Computed values

## Y3CuSe6 (space group P-1), +2% uniaxial strain along [001]
GGA-PBEsol results
electronic DOS in a window of about ±0.2 eV centered on the Fermi energy: 0.239 states/eV per atom
ΔE vs. the undeformed cell: 1.661 meV per atom
σ (uniaxial, tension positive): 0.993 GPa

## ScAg2O4 (space group I41/a), +2% biaxial strain in the (001) plane
r²SCAN results
unit-cell parameter a: 5.859 angstrom
lattice parameter c: 9.652 angstrom
D$_{calc}$: 6.509 g/cm3
average distance from each atom to its closest neighbor: 2.110 angstrom
shortest center-to-vertex distance in the O coordination polyhedron: 2.085 angstrom
longest O–X distance (X = first-shell neighbor): 2.316 angstrom

## Au$_{2}$LaMgZn$_{2}$ (space group #12)
SevenNet-l3i5 (machine-learned potential) results
formation energy per atom: -0.58 eV atom⁻¹

## MgO$_{3}$Zn$_{2}$ (space group #164)
GGA-PBEsol results
atomic volume: 9.6 Å³ per atom

## PbPr2Sc2O7 (space group I4/mmm), at 2 GPa
r²SCAN results
largest local spin magnetic moment μ$_{spin}$: 1.811 μ_B

## CuRhZr$_{4}$ (space group #65)
r²SCAN results
electronic DOS in a window of about ±0.2 eV centered on the Fermi energy: 0.533 states/eV per atom

## BGaIn$_{2}$NP$_{3}$ (space group #1), (010)-plane biaxial strain: +2%
GGA-PBEsol results
ΔE vs. the undeformed cell: 7.877 meV per atom
average in-plane stress (σ$_{xx}$ + σ$_{yy}$)/2 (tensile > 0): 3.646 GPa

## Fe3GaN (space group Cmcm)
r²SCAN results
atomic volume: 10.9 Å³ per atom

## FePTe (space group P21/c)
revTPSS results
remark: doubtful
directionally averaged hole effective mass (harmonic mean): 1.023 m_e

## Mo$_{3}$NiRh$_{4}$ (space group #35)
OFR2 results
electronic DOS in a window of about ±0.2 eV centered on the Fermi energy: 0.998 states/eV per atom

## AsCu$_{3}$S$_{4}$ (space group #215), (001)-plane biaxial strain: -2.4%
BEEF-vdW results
atomic volume: 18.9 Å³ per atom
experiment: unstrained AsCu3S4 (Pmn21): volume 18.46 Å³/atom (diffraction)

## Ba2CdB2O6 (space group R-3m), on the lattice of Ba2MgB2O6
HSE results
calculated min. direct gap: 5.592 eV